Simulation summary

rhombohedral Y$_6$TeS$_{12}$ in R-3 / PET-OMat-S (machine-learned potential) (remark: without LO-TO splitting) / top zone-centre optical mode 319 cm-1
cubic platinum pernitride in Pa-3 / r²SCAN (remark: without LO-TO splitting) / top zone-centre optical mode 903 cm-1; vs expt.: highest zone-centre phonon 891 cm⁻¹ (Raman)
solid hydrogen peroxide (HO) in P41212, at 8 GPa / HSE06+D3 (remark: without LO-TO splitting) / top zone-centre optical mode 3304 cm-1
monoclinic Ag$_3$ScAs$_2$O$_8$ in C2/m / SevenNet-0 (machine-learned potential) (remark: without LO-TO splitting) / top zone-centre optical mode 812 cm-1
rhombohedral GeSiC$_3$ in R-3m / rev-vdW-DF2 (remark: without LO-TO splitting) / top zone-centre optical mode 1150 cm-1
3R-molybdenum diselenide in R3m, +1% uniaxial strain along [1-100] / PET-MAD-S 1.6+D3(BJ) (machine-learned potential) (remark: without LO-TO splitting) / top zone-centre optical mode 353 cm-1; vs expt.: MoSe2 (monolayer, P63/mmc): highest zone-centre phonon 355.1 cm⁻¹ (monolayer, 4 K, near-resonant Raman)
rhombohedral gadolinium orthogallate in R-3c / MACE-MPA-0 (machine-learned potential) (remark: without LO-TO splitting) / top zone-centre optical mode 684 cm-1
WCu2In in P4/mmm / PET-MAD-S 1.6 (machine-learned potential) (remark: without LO-TO splitting) / top zone-centre optical mode 200 cm-1
tetragonal Pb$_4$CGe$_3$ in P-4m2, +3% biaxial strain in the (001) plane / MACE-MPA-0 (machine-learned potential) (remark: without LO-TO splitting) / top zone-centre optical mode 331 cm-1
monoclinic ordered La$_2$Sc$_2$Se$_{0.5}$S$_{0.5}$ in C2/m / r²SCAN (remark: without LO-TO splitting) / top zone-centre optical mode 352 cm-1
rhombohedral AlGa$_2$B$_2$Sb$_5$ in R3m / PET-OMat-S (machine-learned potential) (remark: without LO-TO splitting) / top zone-centre optical mode 553 cm-1
ZrNiP in P-6m2 / PET-OMat-S (machine-learned potential) (remark: without LO-TO splitting) / top zone-centre optical mode 430 cm-1
hexagonal Zr-Cu-Sn compound ZrCu$_2$Sn in P6$_3$/mmc / MACE-MPA-0 (machine-learned potential) (remark: without LO-TO splitting) / top zone-centre optical mode 204 cm-1
rhombohedral CaSb$_2$HfO$_6$ in R3 / MACE-MPA-0 (machine-learned potential) (remark: without LO-TO splitting) / top zone-centre optical mode 665 cm-1
tetragonal Pt-Ag-Zn compound Pt$_2$AgZn in P4/mmm, at 6 GPa / PET-OMat-S (machine-learned potential) (remark: without LO-TO splitting) / top zone-centre optical mode 222 cm-1
TiO2-II in Pbcn, +2.4% uniaxial strain along [010] / GGA-PBEsol (remark: without LO-TO splitting) / top zone-centre optical mode 802 cm-1; vs expt.: unstrained TiO2 (rutile, P42/mnm): highest zone-centre phonon 826 cm⁻¹ (single crystal, B2g mode)